PBEsol predicts that tetragonal Pt5YP in P4/mmm, #123 has a volume of 16.0 Å³/atom.
As measured, InAgS2 (I-42d) has a volume of 24.16 Å³/atom (diffraction). HSE06 gives chalcopyrite InAgS2 in I-42d, #122 a volume of 24.8 Å³/atom.
PBEsol predicts that tetragonal Bi4PbHg3Na2 in P4/mmm, #123 has a volume of 27.6 Å³/atom.
optB86b-vdW predicts that trigonal CHPO in P3m1, #156 has a volume of 9.0 Å³/atom.
HSE06+D3 gives monoclinic HgH2PO4 in P21/c, #14 a volume of 12.8 Å³/atom.
r²SCAN gives orthorhombic SnZnK7Rb in Ama2, #40 a volume of 60.3 Å³/atom.
HSE06+D3 gives monoclinic Si3H2S in C2/m, #12 a volume of 18.2 Å³/atom.
r²SCAN predicts that tetragonal RhMg2H2 in I4/mmm, #139 has a volume of 11.5 Å³/atom.
PBE predicts that cubic Re2MoTi in Fm-3m, #225 has a volume of 15.2 Å³/atom.
r²SCAN predicts that RaSn2P2 in I41/amd has a volume of 31.2 Å³/atom.
r²SCAN predicts that LiRh3 in Imm2 has a volume of 13.2 Å³/atom.
PBEsol predicts that tetragonal PdBaH2 in I4/mcm, #140 has a volume of 15.2 Å³/atom.
When Sr5P3O12Cl (P63/m) is measured, the volume is 14.44 Å³/atom (diffraction). r2SCAN+rVV10 predicts that hexagonal Sr5P3O12Cl in P63/m, #176 has a volume of 14.3 Å³/atom.
r²SCAN gives ErGaO3 in P63cm a volume of 12.0 Å³/atom.
r²SCAN gives orthorhombic BeZrB in Pmma, #51 a volume of 11.8 Å³/atom.
r²SCAN predicts that monoclinic ordered AgTe0.25Se0.25S1.5 in Cm, #8 has a volume of 23.0 Å³/atom.
r2SCAN+rVV10 predicts that monoclinic AgCs2I5 in Pm, #6 has a volume of 43.7 Å³/atom.
r²SCAN gives Th2CoAl3 in R-3m a volume of 20.1 Å³/atom.
r²SCAN predicts that NbMoB4 in Immm has a volume of 9.0 Å³/atom.
r2SCAN+rVV10 predicts that tetragonal ZnAg2Cl4 in I-42m, #121 has a volume of 26.0 Å³/atom.
r²SCAN gives cubic ordered Na0.5Li0.5BaF3 in Fm-3m, #225 a volume of 13.6 Å³/atom.
r2SCAN+rVV10 gives orthorhombic TiCuKTe3 in Cmcm, #63 a volume of 27.3 Å³/atom.
r2SCAN+rVV10 predicts that monoclinic TlGeIBr2 in Cm, #8 has a volume of 36.0 Å³/atom.
In experiments on PbI2 (R-3m), the volume is 41.84 Å³/atom (diffraction). r2SCAN+rVV10 gives orthorhombic PbI2 in Pnma, #62 a volume of 38.6 Å³/atom.
r2SCAN+rVV10 gives cubic Bi8La7Ba in Fm-3m, #225 a volume of 37.3 Å³/atom.
r²SCAN gives monoclinic WBe2ZnN4 in Pc, #7 a volume of 9.9 Å³/atom.
r2SCAN+rVV10 predicts that orthorhombic SnO2H2 in Fdd2, #43 has a volume of 11.9 Å³/atom.
r²SCAN gives AcGaO3 in Pm-3m a volume of 12.3 Å³/atom.
PBEsol predicts that rhombohedral BiKF4 in R-3m, #166 has a volume of 17.1 Å³/atom.
PBEsol gives monoclinic LiBH3 in C2/m, #12 a volume of 7.0 Å³/atom.
r2SCAN+rVV10 predicts that B2 AlSc has a volume of 19.0 Å³/atom.
r²SCAN predicts that Gd2Mo2C2N in C2/m has a volume of 14.8 Å³/atom.